Computed values

PBEsol gives Pb2SnTiO6 (Pmm2, #25) (remark: without LO-TO splitting) a top optical phonon of 715 cm⁻¹.

PBE predicts that ordered Cd0.5Zn0.5Se (P-4m2, #115) (remark: without LO-TO splitting) has a top optical phonon of 186 cm⁻¹.

PET-MAD-S 1.6 (machine-learned potential) predicts that Ca4AlBi (P4mm, #99) (remark: without LO-TO splitting) has a top optical phonon of 229 cm⁻¹.

PET-MAD-S 1.6 (machine-learned potential) gives PbCd3Se4 (R3m) (remark: without LO-TO splitting) a top optical phonon of 190 cm⁻¹.

RPBE predicts that MgAlCH (P4/mmm, #123) (+0.75% uniaxial deformation along [110]) (remark: without LO-TO splitting) has a top optical phonon of 902 cm⁻¹.

PET-MAD-S 1.6 (machine-learned potential) gives hexagonal potassium antimonide (remark: without LO-TO splitting) a top optical phonon of 135 cm⁻¹.

rVV10 predicts that yttrium monoiodide (P-3m1, #164) (remark: without LO-TO splitting) has a top optical phonon of 196 cm⁻¹.

SevenNet-l3i5 (machine-learned potential) gives BaGa2Al2 (C2/m) (remark: without LO-TO splitting) a top optical phonon of 307 cm⁻¹.

In experiments on unstrained In0.5Ga0.5P (alloy, F-43m), the highest zone-centre phonon is 372 cm⁻¹ (infrared transmission). GFN1-xTB (tight binding) predicts that ordered In0.5Ga0.5P (P3m1, #156) (under biaxial strain of +3% in the (0001) plane) (remark: without LO-TO splitting) has a top optical phonon of 356 cm⁻¹.

PBE predicts that ordered Sc0.5Al0.5N (R3m, #160) (remark: without LO-TO splitting) has a top optical phonon of 673 cm⁻¹.

PBE+D3(BJ) gives MoSeTe (R3m, #160) ([1-100]–[0001] shear strain: +4.5%) (remark: without LO-TO splitting) a top optical phonon of 318 cm⁻¹.

LDA gives NiAl7 (I4/mmm, #139) (remark: without LO-TO splitting) a top optical phonon of 379 cm⁻¹.

PBEsol predicts that SrAuSi3 (I4mm, #107) (under biaxial strain of +0.75% in the (001) plane) (remark: without LO-TO splitting) has a top optical phonon of 354 cm⁻¹.

PET-OMat-S (machine-learned potential) gives TmNiP (F-43m, #216) (remark: without LO-TO splitting) a top optical phonon of 238 cm⁻¹.

PBEsol gives RbCs4F3Br2 (P4/mmm, #123) (remark: without LO-TO splitting) a top optical phonon of 208 cm⁻¹.

Experiment gives unstrained SiC (3C (zinc blende), F-43m) a highest zone-centre phonon of 797.5 cm⁻¹ (292 K, FTIR reflectance). PBE gives 3C-silicon carbide (F-43m, #216) (under biaxial strain of -3% in the (001) plane) (remark: without LO-TO splitting) a top optical phonon of 817 cm⁻¹.

PBE+D3 gives a two-dimensional crystal of H2ZnO2 (remark: without LO-TO splitting) a top optical phonon of 3693 cm⁻¹.

PBE predicts that rock-salt titanium monocarbide (Fm-3m, #225) (remark: without LO-TO splitting) has a top optical phonon of 512 cm⁻¹.

PBEsol gives Cd4ZnTe5 (R3m) (remark: without LO-TO splitting) a top optical phonon of 213 cm⁻¹.

In the lab, AlN (F-43m) shows a highest zone-centre phonon of 646 cm⁻¹ (film, infrared spectroscopic ellipsometry). PBE+D4 predicts that zinc-blende aluminum nitride (uniaxial [111] strain of +1.5%, laterally clamped) (remark: without LO-TO splitting) has a top optical phonon of 648 cm⁻¹.

SevenNet-0+D3(BJ) (machine-learned potential) predicts that LaYAl2O6 (I-42m, #121) (remark: without LO-TO splitting) has a top optical phonon of 758 cm⁻¹.

In experiments on Si0.5Ge0.5 (diamond-type random alloy, Fd-3m), the highest zone-centre phonon is 490 cm⁻¹ (film, 300 K, Raman scattering). LDA predicts that SiGe (R-3m) (remark: without LO-TO splitting) has a top optical phonon of 471 cm⁻¹.

In experiments on Pb0.5Sn0.5Te (alloy, cubic rocksalt, Fm-3m), the highest zone-centre phonon is 41.13 cm⁻¹ (300 K, inelastic neutron scattering). PET-OMAD-S (machine-learned potential) gives PbSnTe2 (R-3m, #166) (remark: without LO-TO splitting) a top optical phonon of 109 cm⁻¹.

GFN1-xTB (tight binding) gives Ga2AlPAs2 (Imm2) (remark: without LO-TO splitting) a top optical phonon of 379 cm⁻¹.